Calculated properties

Within r²SCAN, N-melilite (Y2Si3O3N4) is found to have a net magnetization of 0.00 μB per atom.
Within r²SCAN, BaPt5Si in P4/mmm is found to have a net magnetization of 0.00 μB per atom.
CoSb2-type iridium dinitride was studied in r2SCAN+rVV10, where its net magnetization equals 0.00 μB per atom.
Cu18Au6TlTe (copper gold thallium telluride) in Amm2 was studied in r²SCAN, where its net magnetization equals 0.00 μB per atom.
the Ti-Ta-Os-Ag compound Ti2TaOs2Ag2 in I4/mmm was studied in r²SCAN (remark: the magnetic order is undecided), where its net magnetization equals 0.09 μB per atom.
Within r²SCAN, Bi4MgO9 (bismuth magnesium oxide) in P2/c is found to have a net magnetization of 0.00 μB per atom.
Cs2InCrF6 in Fm-3m was studied in r²SCAN, where its net magnetization equals 0.00 μB per atom.
Within r2SCAN+rVV10, MnSn3O8 (manganese tin oxide) in P2/c is found to have a net magnetization of 0.00 μB per atom.
Sm2ScAu3Sb4 (samarium scandium gold antimonide) in I-42d was studied in r²SCAN (remark: 4f moments left out), where its net magnetization equals 0.00 μB per atom.
BaSnS2 (barium tin sulfide) in R-3 was studied in HSE, where its net magnetization equals 0.00 μB per atom.
Within HSE, perovskite yttrium orthoscandate is found to have a net magnetization of 0.00 μB per atom.
Within HSEsol, CsTaSiS5 in P-1 is found to have a net magnetization of 0.00 μB per atom.
Within r2SCAN+rVV10, Cd2Al3S6 (cadmium aluminum sulfide) in I-43m is found to have a net magnetization of 0.00 μB per atom.
LaC9 (lanthanum carbide) in P-62m was studied in r2SCAN+rVV10, where its net magnetization equals 0.00 μB per atom.
Within HSE, BaMn15S16 (barium manganese sulfide) in R-3m is found to have a net magnetization of 0.16 μB per atom.
Ti6TlB11 (titanium thallium boride) in R3m was studied in r²SCAN, where its net magnetization equals 0.00 μB per atom.
In the lab, YFe3 (R-3m) shows a saturation moment per atom of 1.31 μB. Within r²SCAN, YFe3 in R-3m is found to have a net magnetization of 1.62 μB per atom.
Within r²SCAN, TcSn16Ge8Si7 in P-4 is found to have a net magnetization of 0.00 μB per atom.
Within r²SCAN, the Hf-Fe compound HfFe in Pm-3m is found to have a net magnetization of 0.00 μB per atom.
Within r2SCANh, Cu15B16HSe31S in P1 is found to have a net magnetization of 0.00 μB per atom.
Ca2Pd2Ge3 in Cmcm was studied in r²SCAN, where its net magnetization equals 0.00 μB per atom.
Within r²SCAN, the Li-Sc-Fe-Ir compound LiSc4Fe3Ir8 in Pm-3m is found to have a net magnetization of 0.85 μB per atom.
Within r2SCAN+U, Ca3Mg21Mn4O32 (calcium magnesium manganese oxide) in Cmmm is found to have a net magnetization of 0.00 μB per atom.
Al3O4 (aluminum oxide) in C2 was studied in r²SCAN, where its net magnetization equals 0.00 μB per atom.